## orthorhombic SnTi$_3$, +1% [010] uniaxial strain
DFT-LDA results
calculated bandgap energy: 0.0 eV

## cubic CsPbBr3 (Pm-3m)
DFT (PBE) results
calculated bandgap energy: 1.3 eV

## SnHfS$_4$, two-dimensional structure
DFT (PBE) results
calculated bandgap energy: 0.3 eV

## Mg$_4$SeTe$_3$ (P3m1), biaxial ε$_∥$ = -1%, (0001) plane
DFT (r2SCAN) results
calculated bandgap energy: 2.7 eV

## rock-salt NaF (Fm-3m)
WC results
calculated bandgap energy: 6.4 eV
measured: band gap = 11.5 eV

## Ge9Si (I-4m2), -2.4% biaxial strain in the (001) plane
DFT (r2SCAN) results
calculated bandgap energy: 0.5 eV

## L12 Pd$_3$Pt (Pm-3m)
DFT (PBE) results
calculated bandgap energy: 0.0 eV

## GeSi$_2$N$_4$ (Pm)
DFT (PBEsol) results
calculated bandgap energy: 3.7 eV

## RuGe (F-43m)
DFT (PBE) results
calculated bandgap energy: 0.3 eV
measured: RuGe (B20 cubic, P213): band gap = 0.15 eV (ceramic, electrical resistivity)

## BaSrTi2O6 (Cm), +1.5% biaxial strain in the (001) plane
DFT (r2SCAN) results
calculated bandgap energy: 2.6 eV
measured: Ba0.5Sr0.5TiO3 (alloy, Pm-3m): optical gap = 3.96 eV (film)

## AgSrAs (P6$_3$/mmc)
HSE06+D3(BJ) results
calculated bandgap energy: 0.7 eV

## LaScAl2O6 (R32)
hybrid DFT (HSE06) results
calculated bandgap energy: 5.6 eV

## SnGe$_2$Te$_3$ (P-3m1)
DFT-LDA results
remark: doubtful: the gap is so narrow that the bands may be crossed or inverted
calculated bandgap energy: 0.1 eV

## PbSnIn$_2$Sr$_2$ (P3m1), at the lattice parameters of Sr$_2$In$_2$GaPb
DFT (PBE) results
calculated bandgap energy: 0.0 eV

## InAl3C3 (P-6m2), on the lattice of InGa3C3
DFT (PBEsol) results
calculated bandgap energy: 0.0 eV

## cubic cesium lead fluoride (Pm-3m), biaxial ε$_∥$ = +0.75%, (001) plane
DFT (PBE) results
calculated bandgap energy: 3.0 eV